Simulation summary

1. CsCl-type RuZr, under 4 GPa: PET-OMat-S (machine-learned potential) cell volume per atom 17.1 Å3/atom [experiment: RuZr (Pm-3m) at ambient pressure: volume 17.21 Å³/atom (diffraction)]